Formula & Symmetry & Case & Theory & Result & measured \\
\hline
Y-Au compound YAu$_{3}$ & #59 & - & r²SCANh & volume 19.9 Å³/atom & - \\
Cs2ZnSn3Se8 & P212121 & - & HSEsol & volume 32.8 Å³/atom & volume = 32.44 Å³/atom (293 K, diffraction) \\
CdSc$_{2}$S$_{4}$ thiospinel & - & - & DFT (PBE) & volume 22.6 Å³/atom & - \\
CsCl-type RuGa & - & - & DFT (LDA) & spin moment of Ru 0.00 μB & - \\
BN & F-43m & - & r²SCAN0 & elastic constant C33 866 GPa; elastic constant C44 495 GPa; elastic constant C66 495 GPa & C44 = 480 GPa \\
Pb7Bi4Se13 & C2/m & on the r2SCAN+rVV10 structure & B3LYP & computed band gap 1.41 eV & band gap = 0.29 eV (monoclinic) \\
defect stannite HgIn$_{2}$Te$_{4}$ & - & - & DFT (LDA) & energy of formation -0.25 eV/atom & - \\
CsCl-type TlBr & #221 & - & BLYP & highest phonon at Γ with LO-TO splitting 90.3 cm⁻¹; LO phonon at Γ 90.3 cm⁻¹ & zone-centre LO phonon = 101 cm⁻¹ (infrared reflectivity oscillator fit) \\
Re$_{3}$B (rhenium boride) & #63 & - & RPBE & energy of formation -0.20 eV/atom & - \\
cubic SrF$_{2}$ & - & - & HSE06+D3 & energy of formation -4.17 eV/atom & formation enthalpy = -289 kcal/mol, or -4.177 eV/atom (298 K) \\
Pd-In compound Pd$_{2}$In$_{3}$ & #164 & - & vdW-DF3-opt2 & energy of formation -0.46 eV/atom & formation enthalpy = -285 kJ/mol, or -0.5908 eV/atom (300 K, high-temperature direct drop calorimetry) \\
B2 Cs1 Nb1 O6 & #31 & - & LAK & volume 14.9 Å³/atom & volume = 14.58 Å³/atom (diffraction) \\
CsTbCdSe$_{3}$ (cesium terbium cadmium selenide) & #63 & - & r²SCANh & lattice constant a 4.283 Å; lattice constant b 16.116 Å; lattice constant c 11.173 Å & a = 4.261, b = 15.832, c = 11.11 Å (153 K, diffraction, on the paper's own axes) \\
LiF & Fm-3m & - & DFT (LDA) & static permittivity 8.2 & static permittivity = 8.9 (table mostly at 300 K) \\
B1 O2 Rb1 & #167 & - & DFT (r2SCAN) & volume 16.1 Å³/atom & volume = 16.12 Å³/atom (293 K, diffraction) \\
F1 O5 Pb1 Se1 V1 & #61 & - & DFT (PBE) & volume 15.3 Å³/atom & volume = 14.46 Å³/atom (293 K, diffraction) \\